{"formula": "NaFeO2", "sg": "C2/m", "case": "+0.8% biaxial strain in the (100) plane", "xc": "r2SCAN", "calculated band gap [eV]": 1.07}
{"formula": "ordered SnS0.5Se0.5", "sg": "No. 166", "xc": "PBEsol", "energy of formation [eV per atom]": -0.45}
{"formula": "SnO2", "sg": "P3221", "case": "on the lattice of TiO2", "observed": "unstrained SnO2 (P42/mnm): band gap 3.5 eV (approximate)", "xc": "HSEsol", "calculated smallest direct gap [eV]": 3.586}
{"formula": "HfO2", "sg": "No. 181", "observed": "HfO2 (monoclinic, P21/c): smallest direct gap 5.61 eV (powder, 300 K, diffuse reflectance)", "xc": "HSE06@PBE", "calculated smallest direct gap [eV]": 6.084}
{"formula": "FePtNi6", "sg": "No. 225", "case": "uniaxially strained by -3% along [111]", "xc": "MACE-MPA-0 (machine-learned potential)", "volume [Å³ per atom]": 11.6}
{"formula": "K4ZnSb2", "sg": "No. 20", "xc": "PBEsol", "remark": "doubtful", "hole mass (harmonic mean over directions) [m_e]": 1.017}
{"formula": "TiPt3S6Se2", "sg": "No. 156", "case": "under biaxial strain of +1.2% in the (0001) plane", "xc": "PBE+D3(BJ)", "volume [Å³ per atom]": 18.6}
{"formula": "ilmenite-type LiTaO3", "sg": "R-3", "observed": "LiTaO3 (hexagonal, R3c): formation enthalpy -1419.2 kJ/mol, or -2.9418 eV/atom (298 K)", "xc": "SevenNet-l3i5 (machine-learned potential)", "energy of formation [eV per atom]": -2.68}